[CHGNet 0.3.0 (machine-learned potential)] ordered Sn₀.₁₂₅Ge₀.₈₇₅ (space group Cm), +1% biaxial strain in the (001) plane: energy relative to the unstrained structure = 0.326 meV/atom, average in-plane normal stress (+ tensile, − compressive) = 0.181 GPa
[PET-OMAD-S (machine-learned potential)] MnP-type palladium monosilicide (space group Pnma), -0.75% biaxial strain in the (001) plane: V/N = 14 Å³/atom; vs experiment: unstrained PdSi (Pnma): volume 14.65 Å³/atom (diffraction)
[DFT (PBEsol)] ZnSc2PbO6 (space group P-6m2) (remark: doubtful): DOS within ~0.2 eV of EF = 0.098 states/eV per atom
[DFT (PBE)] InScSiGeO₇ (space group P1), +2.4% biaxial strain in the (001) plane: average electron effective mass = 0.43 m0
[HSE06 hybrid DFT] GePS₃ (space group Pc), on the lattice of SnPS3: theoretical E_gap = 3.0 eV
[DFT (PBE)] CuLi₂ (space group R3m) (remark: doubtful): DOS within ~0.2 eV of EF = 0.362 states/eV per atom
[PET-OMat-S (machine-learned potential)] MnIr (space group C2/m), +0.75% biaxial strain in the (001) plane: energy relative to the unstrained structure = 1.456 meV/atom, average in-plane normal stress (+ tensile, − compressive) = 2.063 GPa
[DFT (PBE)] ZnMg₂O₃ (space group P3̄m1): ε(0) = 15
[r2SCAN meta-GGA] Al₃PAs₂ (space group Imm2): V/N = 22 Å³/atom
[DFT (PBE)] Be (beryllium) (space group P6₃/mmc): V/N = 8 Å³/atom; vs experiment: volume 8.11 Å³/atom (diffraction)
[r2SCAN meta-GGA] InGa (space group Aem2), -1.2% uniaxial strain along [001]: cell length a = 9.777 angstrom, length of lattice vector b = 4.928 angstrom, cell length c = 7.946 angstrom, volumetric mass density = 6.404 g/cm³, average nearest-neighbor distance ⟨dNN⟩ = 2.678 angstrom, minimum distance from In to its nearest neighbors = 2.805 angstrom
[PET-OMat-S+D3(BJ) (machine-learned potential)] ordered GaSe₀.₅S₀.₅ (space group Cm): heat of formation = -0.6 eV per atom
[DFT (PBE)] Au₅Co₃ (space group P4mm): DOS within ~0.2 eV of EF = 0.851 states/eV per atom, electron spin polarization in an energy window around EF = -61.36 %, largest local spin magnetic moment μ_spin = 1.860 μ_B
[HSE03] marcasite-type osmium diphosphide, +0.8% uniaxial strain along [010]: theoretical minimum direct band gap = 1.754 eV
[SevenNet-l3i5 (machine-learned potential)] SnGeHfSiO₈ (space group Imm2): lowest zone-center optical phonon frequency (negative if imaginary) = 68.43 cm^-1
[PBE+D3(BJ)] BAlAsSb (space group Pmm2): heat of formation = 0.2 eV per atom
[PBE+D3(BJ)] SbVCl₄I₄ (space group Pmmm), +1.5% shear strain between [100] and [001]: average nearest-neighbor distance ⟨dNN⟩ = 2.557 angstrom, minimum distance from I to its nearest neighbors = 2.744 angstrom, longest I bond length in the first coordination shell = 2.973 angstrom
[GFN1-xTB (tight binding)] ordered W₀.₇₅Mo₀.₂₅Se₂ (space group Pmm2), at 3 GPa: V/N = 18 Å³/atom
[r2SCAN meta-GGA] FePdLi₂F₇ (space group Imma): theoretical gap between occupied and unoccupied bands at the sampled k-points (may overestimate the band gap, reported as 0 below 0.1 eV) = 1.14 eV
[DFT (PBEsol)] LuYO₃ (space group P3m1), +0.8% uniaxial strain along [0001] (remark: without LO-TO splitting): maximum zone-center phonon frequency (no LO-TO splitting) = 525 cm^-1
[DFT (PBEsol)] GaAlIn₂Te₆ (space group P1): average electron effective mass = 0.15 m0
[WC] rock-salt indium mononitride (space group Fm3̄m): V/N = 13 Å³/atom; vs experiment: InN (P63mc): volume 15.39 Å³/atom (diffraction)
[r2SCAN meta-GGA] Si₃C (space group P3m1), +2.4% biaxial strain in the (0001) plane, other dimensions held: average nearest-neighbor distance ⟨dNN⟩ = 2.064 angstrom, minimum distance from Si to its nearest neighbors = 1.934 angstrom, longest Si bond length in the first coordination shell = 2.367 angstrom
[DFT (PBEsol)] NaTiNCl (space group R3m) (remark: doubtful): DOS within ~0.2 eV of EF = 0.349 states/eV per atom, electron spin polarization in an energy window around EF = 39.18 %